When the AgZnAl (102) surface (space group Amm2, orthorhombic) is calculated with learned potential, on a structure that it relaxed and DFT didn't, the E_ads of CO (MLIP energy and geometry, no DFT relaxation) is -0.32 eV.
When tetragonal yttrium dicarbide is calculated with r2SCAN+rVV10, the V/N is 13.8 A^3/atom. As measured, it has a volume of 13.95 Å³/atom (diffraction).
We ran r²SCAN on Ce3B2N4 (space group Immm) (remark: the magnetic order is undecided) and found that its net magnetization is 0.23 Bohr magnetons per atom.
We ran r²SCAN on Hf₂AlSi (space group Amm2, orthorhombic) and found that its modulus of rigidity is 80 GPa and its modulus of elasticity in tension is 202 GPa.
We ran r²SCAN on the (212) surface of Sc2Pd2In (space group P42/mnm) and found that its surface energy σ is 1.29 J/m^2.
When the Mg₉V₁₀O₂₄ (001) surface (space group P1̄, triclinic) is calculated with r2SCAN+U, the H adsorption energy at an anion site is -0.50 eV.
When MnSb₇As₂₄Te₄₈ (space group Cm, monoclinic) is calculated with r2SCAN+rVV10, the ρ is 5.92 g/cc, the signed distance to the hull of all other phases (positive above) is 27 meV atom⁻¹, the energy of cohesion is 2.73 eV atom⁻¹ and the electronic DOS g(EF) is 0.16 per eV per atom.
When Sc2ZnGa5 (space group Pbam) is calculated with r²SCAN, the net magnetization is 0.00 Bohr magnetons per atom.